Simulation summary

HgInGaSe4 (space group Aem2), at 1 GPa by DFT-LDA → atomic volume 25.2 Å³ per atom
GdLaO2S (space group #156), uniaxial strain ε = -1.5% along [11-20] by GGA-PBE → atomic volume 18.5 Å³ per atom
Hf2LaKO6 (space group #123), under an applied pressure of 1.5 GPa by GGA-PBEsol → atomic volume 13.5 Å³ per atom
Ag2KBN2 (space group #139) by GGA-PBEsol → atomic volume 14.6 Å³ per atom
B2 CdSc by RPBE → atomic volume 22.8 Å³ per atom
10H-ZnS (space group P63mc), -1.5% uniaxial strain along [11-20] by Stillinger-Weber (force field) → atomic volume 19.7 Å³ per atom [observed: unstrained ZnS (10-layer polytype, P63mc): volume 19.76 Å³/atom (diffraction)]
Al2CuPt2 (space group #156) by MACE-MPA-0 (machine-learned potential) → atomic volume 16.1 Å³ per atom
LuLaCO (space group #160), uniaxial strain ε = +3% along [0001] by SevenNet-0 (machine-learned potential) → atomic volume 16.8 Å³ per atom
NaPS3 (space group C2/m) by PET-OMat-S (machine-learned potential) → atomic volume 25.1 Å³ per atom
GeC7 (space group #215), +1% biaxial strain parallel to (001) by GGA-PBEsol → atomic volume 7.2 Å³ per atom
Ti3GeO8 (space group Cmmm) by MACE-MPA-0+D3(BJ) (machine-learned potential) → atomic volume 10.2 Å³ per atom
CuRb3O2 (space group #167) by GGA-PBE → atomic volume 24.5 Å³ per atom [observed: CuRb3O2 (P21/c): volume 23.79 Å³/atom (diffraction)]
Sn2Ge3Te5 (space group C2/m) by MACE-MPA-0 (machine-learned potential) → atomic volume 29.2 Å³ per atom
Nb2PbSrO6 (space group #123) by SCAN → atomic volume 13.5 Å³ per atom
Ta (space group Im-3m) by GGA-PBEsol → atomic volume 17.6 Å³ per atom [observed: volume 18.06 Å³/atom (diffraction)]
AlSc2N3 (space group #71) by CHGNet 0.3.0+D3(BJ) (machine-learned potential) → atomic volume 10.2 Å³ per atom
MoNbN2 (space group #187), under an applied pressure of 15 GPa by GGA-PBEsol → atomic volume 9.8 Å³ per atom
α-cristobalite-like CO2 (space group #92) by GGA-PBE → atomic volume 7.8 Å³ per atom [observed: CO2 (Pa-3): volume 14.82 Å³/atom (150 K, diffraction)]
2H-SiGe, uniaxial strain ε = -1.2% along [11-20] by PET-OMAD-S (machine-learned potential) → atomic volume 21.0 Å³ per atom
SnSiC2 (space group #186) by GGA-PBE → atomic volume 13.3 Å³ per atom
CuMgF3 (space group #10) by GGA-PBE → atomic volume 13.4 Å³ per atom
Zr2Ta3N5 (space group R-3m), at 20 GPa by MACE-MPA-0 (machine-learned potential) → atomic volume 10.8 Å³ per atom
4H-Ge, -2.4% biaxial strain parallel to (0001) by GFN1-xTB (tight binding) → atomic volume 23.6 Å³ per atom [observed: unstrained Ge (Fd-3m): volume 22.63 Å³/atom (298 K, diffraction)]
Sc3B5N8 (space group #156) by r2SCAN+D3(BJ) → atomic volume 10.0 Å³ per atom